First-principles data

Crystal, Space group, System, Theory, Calculated band gap [eV], lab value
clausthalite (PbSe), -, "(110) slab, 8.6 Å film", PBEsol, 1.01, "bulk PbSe (Fm-3m): band gap = 0.26 eV (295 K, optical absorption edge)"
Ca₃As₂O₈, R-3m, -, HSE06@PBE, 5.90, -
HfPtSSe₃, Pm, "isolated sheet, 1 layer", HSEsol, 1.20, -
hcp Zn(0001) surface, P6₃/mmc, 7.0 Å film, PBE, 0.00, "bulk Zn (P63/mmc): band gap = 0 eV (a metal, no gap)"
SnO₂(0001) surface, P3₂21, 10.4 Å film, HSEsol, 3.32, "bulk SnO2 (rutile, P42/mnm): band gap = 3.8 eV (powder, UV-vis-NIR diffuse reflectance)"
cubic ZnS, -, -, HSE06, 3.29, band gap = 3.6 eV (sphalerite)
AlScInN₃, Imm2, -, PBE, 1.92, -
GeBiSbSe₄, R3m, -, LDA, 0.25, -
MoW₂Te₆, -, isolated sheet, HSE06, 1.65, -
Ga8Se5Te3, -, sheet, HSE06@PBE, 2.30, -
NbWS₃Se, C2/m, -, vdW-DF2, 0.00, -
alpha-Ta₂C, -, -, RPBE, 0.00, "band gap = 0 eV (a metal, no gap)"
InGaAsSb(11-20) surface, R3m, 8.5 Å film, LDA, 0.74, -
SnGeSb2Te5, Cm, "(010) surface, 6.2 Å film", HSEsol, 0.93, -
SnGeSeTe(11-20) surface, R3m, 8.4 Å film, HSE06@PBE, 0.97, -
AlB₂N₃, -, isolated sheet, HSE06, 4.80, -
Ga₃As₂Sb(11-20) surface, P3m1, 8.3 Å film, LAK, 1.19, -
Al₃GaO₆, R3, -, HSE06@PBE, 6.68, "Al3GaO6 (alloy, R-3c): band gap = 7.88 eV (film, XPS energy-loss onset)"
ZrTi₃N₄Cl₄, Cmm2, -, LDA, 0.73, -
lonsdaleite-type Sn(0001) surface, -, "7.7 Å film, hydrogen-capped", RPBE, 0.25, "bulk Sn (α, Fd-3m): band gap = 0.0 eV (300 K)"
RbBH₄, -, "thin (001)-oriented layer, about 10 Å thick (on the ordered crystal's own axes), with Cl for the outermost H", revPBE, 1.18, -
Si₃CGe₂(11-20) surface, P3m1, 7.3 Å film, AM05, 0.00, -
BaRhAgAs2, I-4m2, -, PBEsol, 0.00, -
rock-salt ThN, Fm-3m, -, r2SCAN, 0.00, -